Simulation summary

* SnCs2GeBr6 (R3m, #160): DFT-HSE06 calculated band gap 1.0 eV [experiment: SnCs2GeBr6 (alloy, Pm-3m): band gap 1.9 eV (diffuse reflectance)]
* InTlCd2Pt2 (P-4m2, #115): DFT-PBE calculated band gap 0.0 eV
* Tl4(HAsO4)2·H2O (C2, #5): r2SCAN+rVV10 calculated band gap 3.2 eV
* SiP2S6 (R3, #146): DFT-PBE calculated band gap 1.6 eV
* ordered MoTe0.5S1.5 (P3m1, #156): DFT-HSE06 calculated band gap 0.6 eV
* CuNaSe (P63/mmc, #194): DFT-HSE06 calculated band gap 1.2 eV
* Rb2Si2O5 (C2/c): r2SCAN+rVV10 calculated band gap 4.8 eV
* Mg2B3C (Pmm2, #25): DFT-r2SCAN calculated band gap 0.0 eV
* ordered Na0.5Li2.5As (P4/mmm, #123): DFT-HSE06 calculated band gap 1.5 eV
* AuKBr2 (I-42m, #121): DFT-HSE06 calculated band gap 3.0 eV
* CrSBr (P42/mmc): DFT-HSE06 calculated band gap 1.4 eV [experiment: CrSBr (Pmmn): optical gap 1.37 eV (20 K, exciton resonance from polarised reflectance)]
* AcSrO2I (Cmcm, #63): DFT-HSE06 calculated band gap 4.4 eV
* SbAs3S6 (P-1, #2): r2SCAN+rVV10 calculated band gap 2.0 eV
* silver gallium telluride (AgGaTe2) (P-4m2, #115): DFT-HSE06 calculated band gap 0.5 eV [experiment: AgGaTe2 (chalcopyrite, I-42d): band gap 1.32 eV (300 K)]
* ordered Mg0.75Zn0.25Te (I-42m, #121): DFT-HSE06 calculated band gap 2.9 eV
* Pb2AgBr5 (C2/c, #15): HSE06+D3 calculated band gap 3.0 eV
* K2(HTeO3)2·H2O (P21, #4): DFT-r2SCAN calculated band gap 3.7 eV
* Rb3In10 (I4/mmm): r2SCAN+rVV10 calculated band gap 0.0 eV
* dimanganese arsenide (Mn2As) (P4/nmm, #129): r2SCAN+rVV10 calculated band gap 0.0 eV
* LaTeCl (P4/nmm, #129): DFT-HSE06 calculated band gap 1.2 eV
* TaBaO3F (Cmc21, #36): DFT-HSE06 calculated band gap 5.3 eV
* CaSr3Li4As4 (P63mc, #186): DD-r2SCANH with spin-orbit coupling calculated band gap 2.0 eV
* PbNaF3 (P63, #173): DFT-HSE06 calculated band gap 5.7 eV
* Al2Y2I (P63/mmc, #194): r2SCAN+rVV10 calculated band gap 0.0 eV
* Nb2AgLiO6 (R3, #146): G0W0 with spin-orbit coupling calculated band gap 3.8 eV
* HgCs2I2F2 (I4/mmm, #139), start: r²SCAN: GW (G0W0 from r2SCAN) calculated band gap 3.9 eV
* Re3SnSbAs5 (Cmce): r2SCAN+rVV10 calculated band gap 0.8 eV
* La2H3 (P-3m1, #164): r2SCAN+rVV10 calculated band gap 0.0 eV
* Cs2Te3 (Cmc21, #36): DFT-HSE06 calculated band gap 1.2 eV
* ZnAuHf (P63/mmc, #194): DFT-r2SCAN calculated band gap 0.0 eV
* demicheleite-(I) (bismuth sulfoiodide), start: r²SCAN: GW (G0W0 from r2SCAN) calculated band gap 2.7 eV [experiment: band gap 1.63 eV (band-edge photoluminescence peak at room temperature)]
* CuSrSF (Cmme, #67): DFT-HSE06 calculated band gap 2.7 eV [experiment: CuSrSF (P4/nmm): band gap 3.1 eV]